| compound | symmetry | experiment | theory | remark | result |
|---|---|---|---|---|---|
| MnS | #186 | MnS (amorphous): formation enthalpy = -51.1 kcal/mol (298 K, precipitated, pink) | HSE06 | - | formation energy per atom -1.21 eV atom⁻¹ |
| Li2BaGe | #59 | - | r2SCAN | - | atomic volume 25.1 Å3/atom |
| OsIn3 | P42/mnm | - | PBE | - | theoretical density 9.51 g/cm^3; decomposition energy (negative if stable) 38 meV/atom; atomization energy per atom 3.80 eV atom⁻¹ |
| Pd3Br2Cl4 | #12 | - | HSE06 | - | theoretical energy band gap 1.95 eV |
| LuMnAl | #129 | - | r2SCAN | - | formation energy per atom -0.28 eV atom⁻¹ |
| InS | #58 | formation enthalpy = -133.9 kJ/mol (298 K) | the RPA on formation and cohesion (on PBEsol's orbitals) | from fcc In | formation energy E_f at the RPA level -0.64 eV atom⁻¹ |
| Ba3Er4O9 | #155 | Ba3Er4O9 (R3): volume = 16.76 Å³/atom (diffraction) | HSE06 | - | atomic volume 16.5 Å3/atom |
| Mg9Pt4Ge | #194 | - | r2SCAN | - | formation energy per atom -0.66 eV atom⁻¹ |
| TlAg2SiTe4 | #121 | - | r2SCAN | - | shear elastic modulus 12 GPa; tensile modulus 32 GPa |
| MgNiSn | #62 | - | r2SCAN | - | formation energy per atom -0.21 eV atom⁻¹ |
| USb | #166 | USb (Fm-3m): cohesive energy = 930 kJ/mol (heats of formation); USb (NaCl type, Fm-3m): density = 9.98 g/cm³ | PBE | - | theoretical density 10.11 g/cm^3; decomposition energy (negative if stable) 42 meV/atom; atomization energy per atom 4.68 eV atom⁻¹; electronic density of states at the Fermi level N(E_F) 1.19 per eV per atom |
| Li2NiHfO4 | #119 | - | r2SCAN | - | formation energy per atom -2.54 eV atom⁻¹ |
| Li2Cr3OsO8 | #166 | - | r2SCAN | - | atomic volume 10.3 Å3/atom |
| TiOCl | #59 | density = 3.14 g/cm³ (FeOCl type, 293 K, pycnometry) | r2SCAN+rVV10 | - | theoretical density 3.26 g/cm^3; decomposition energy (negative if stable) 4 meV/atom; atomization energy per atom 5.70 eV atom⁻¹ |
| La5Ni2Sn | #63 | - | r2SCAN | - | net spin moment 0.00 μB/atom |
| YAuCl6 | C2 | - | r2SCAN | - | formation energy per atom -1.46 eV atom⁻¹ |